First-principles data

Task: estimate the r2SCAN result for ZrNiAl (space group P-62m).
Answer: near-Fermi-level density of states (DOS, window half-width ≈ 0.2 eV) 0.467 states/eV per atom

Task: estimate the HSE06+BSE result for a Ga2SiSe(110) slab (space group I-42d) (t_film = 4.0 Å).
Answer: ground-state direct-exciton binding energy 0.694 eV and optical gap (lowest bright exciton) 1.378 eV

Q: What does PBEsol+DMFT give for Ir4Co (space group R-3m)?
A: The largest local d moment surviving at long times in the paramagnet is 0.763 μB, the instantaneous d-shell moment (maximum over sites) is 1.651 μB and the ratio of the quasiparticle effective mass to the band mass is 1.491.

Task: estimate the r2SCAN+SOC result for HfTi2Zn3 (space group P4/mmm).
Answer: calculated band gap 0.00 eV

Task: estimate the r2SCAN result for a neutral lanthanum antisite on the platinum site (La_Pt) (site 4 of 4) in CaLa3Pt8 (space group R3m) (48-atom host supercell).
Answer: near-Fermi-level density of states (DOS, window half-width ≈ 0.4 eV) 0.488 states/eV per atom

Task: estimate the LDA result for indium on the tin site (In_Sn) in CaSnF6 (space group Fm-3m) (1 out of 4) (remark: doubtful: it includes the strain energy of another functional's geometry).
Answer: energy of substitution 4.35 eV

Task: estimate the DD-RSH-CAM result for a neutral calcium antisite on the magnesium site (Ca_Mg) in Ca2Mg2CuP3 (space group P6_3/mmc) (48-atom host supercell) (remark: doubtful).
Answer: calculated maximum bandgap in the neighbourhood of the Fermi energy 1.291 eV

Q: What does HSE06 give for potassium bichromate (K2Cr2O7) (space group C2/c)?
A: The lattice parameter a is 13.25 Å, the b-axis lattice constant is 7.503 Å and the c-axis length is 7.516 Å.
Experiment gives it a = 13.06, b = 7.37, c = 7.43 Å (X-ray diffraction, on the paper's own axes).

Q: What does r2SCAN+rVV10 give for a neutral nickel antisite on the cobalt site (Ni_Co) in Ru2CoNi2Al3 (space group R3m) (32-atom host supercell)?
A: The near-Fermi-level density of states (DOS, window half-width ≈ 0.4 eV) is 0.524 states/eV per atom, the spin polarization P close to the Fermi level is -37.93 %, the total spin magnetic moment of the cell is 10.7 μB and the largest single-site spin moment (m_max) is 2.196 μB.

Q: What does r2SCAN+rVV10 give for manganese on the mercury site (Mn_Hg) in orthorhombic mercury(II) oxide (1 out of 16)?
A: The lattice parameter a is 6.714 Å, the b-axis lattice constant is 5.304 Å, the c-axis length is 3.488 Å, the average nearest-neighbor distance at the 2-coordinate dopant site is 1.871 Å and the ΔV_atom/V_atom is -3.128 %.

Q: What does PBEsol give for an YScPt2(110) slab (space group Fm-3m) (t_film = 9.5 Å)?
A: The near-Fermi-level density of states (DOS, window half-width ≈ 0.2 eV) is 0.598 states/eV per atom.

Task: estimate the HSE06+D3(BJ) result for a neutral N interstitial in Ta3MoS7Se (space group R3m) (36-atom cell).
Answer: near-Fermi-level density of states (DOS, window half-width ≈ 0.4 eV) 0.288 states/eV per atom

Q: What does LDA give for hafnium on the tantalum site (Hf_Ta) (next to 4 Ta and 4 W) in Ta4W3 (space group R-3m) (1 out of 16) (remark: doubtful: it includes the strain energy of another functional's geometry)?
A: The energy of substitution is 0.55 eV.

Q: What does vdW-DF3-opt1 give for the (100) surface of BaNiZnAs2 (space group I-4m2) (8.2 Å film) (remark: doubtful: it includes the strain energy of another functional's geometry)?
A: The surface energy σ is 0.78 J m-2.

Q: What does r2SCAN give for Te substituting for Br in KIBr2 (space group R-3m) (1 in 14)?
A: The energy of substitution is 1.58 eV.

Task: estimate the PBEsol result for the (010) surface of Sr2Zn3O5 (space group Immm) (8.4 Å film).
Answer: calculated band gap 1.50 eV

Q: What does PET-OMAD-S (machine-learned potential) give for Hf2CSe (space group R3m)?
A: The elastic constant C44 is 125.2 GPa, the νH is 0.222, the aggregate compressional wave velocity VP is 5.025 km/s, the transverse acoustic velocity vT in polycrystalline form is 3.003 km/s and the θD from the mean sound velocity is 397.0 K.

Q: What does HSE06 give for LaNiBi (space group F-43m) (remark: doubtful: it includes the strain energy of another functional's geometry)?
A: The E_form is -0.86 eV per atom.

Q: What does SG4 give for a BaPtZn3(100) slab (space group I4mm) (t_film = 8.8 Å) (remark: doubtful: the cells may differ in a second way, such as a distortion that only some of them made, so their differences needn't come from the stated change)?
A: The WF is 2.43 eV.

Q: What does SG4 give for mercury on the indium site (Hg_In) (next to 3 As and 1 P) in In4GaP2As3 (space group C2) (1 out of 12) (remark: doubtful: it includes the strain energy of another functional's geometry)?
A: The energy of substitution is 1.20 eV.

Task: estimate the r2SCAN+D3(BJ) result for a sheet of In2SSeTe (space group Cm) (1 layer) (remark: doubtful).
Answer: valence band maximum below the vacuum level 5.11 eV

Task: estimate the AM05 result for a SrHOCl(11-20) slab (space group P6_3mc) (t_film = 10.3 Å) (remark: doubtful: it includes the strain energy of another functional's geometry).
Answer: surface energy σ 0.49 J m-2

Task: estimate the PBEsol result for a Ca2RhF8(001) slab (space group C2/m) (t_film = 8.5 Å).
Answer: surface energy σ 0.43 J m-2

Q: What does HSE06 give for Pt substituting for Rh (site 4 of 4) in ScNb2Rh9 (space group P4/mmm) (11.1% Pt)?
A: The near-Fermi-level density of states (DOS, window half-width ≈ 0.4 eV) is 0.445 states/eV per atom.

Q: What does PBEsol give for MgZnSe2 (space group Pna2_1)?
A: The lowest optical phonon frequency at Γ (imaginary shown as negative) is 50.43 1/cm.

Q: What does r2SCAN give for calcium on the magnesium site (Ca_Mg) (next to 2 Au, 4 Mg and 6 Pt) in Mg6Pt5Au (space group P2/m) (1 out of 12)?
A: The near-Fermi-level density of states (DOS, window half-width ≈ 0.4 eV) is 0.245 states/eV per atom.

Q: What does PBEsol give for a Ni2AgIn2(11-20) slab (space group P3m1) (t_film = 4.3 Å)?
A: The WF is 4.39 eV.

Task: estimate the PET-OMAD-S (machine-learned potential) result for rhodium on the germanium site (Rh_Ge) in stannite copper cadmium germanium selenide (space group I-42m) (1 out of 4).
Answer: energy of substitution 1.25 eV

Q: What does PET-OMAD-S (machine-learned potential) give for Li4Ti4Pt4Al3Ga (space group I4mm) (remark: doubtful: the cell and its end members may not have kept one structure)?
A: The energy of mixing ΔE_mix (reference states: LiTiPtGa and LiTiPtAl, both in space group P4/nmm) is -0.368 meV per atom.

Task: estimate the HSEsol result for InSb2Se (space group R3m).
Answer: near-Fermi-level density of states (DOS, window half-width ≈ 0.2 eV) 0.343 states/eV per atom and mean magnitude of the group velocity on the Fermi surface 6.541 10⁵ m/s

Task: estimate the TM result for a Sc4C2SbTe(11-20) slab (space group P-6m2) (t_film = 3.4 Å) (remark: doubtful).
Answer: near-Fermi-level density of states (DOS, window half-width ≈ 0.2 eV) 0.086 states/eV per atom

Q: What does r2SCAN+SOC give for Ga5Al3As7Sb (space group Pm)?
A: The calculated maximum bandgap in the neighbourhood of the Fermi energy is 0.670 eV and the calculated occupied-unoccupied gap is 0.670 eV.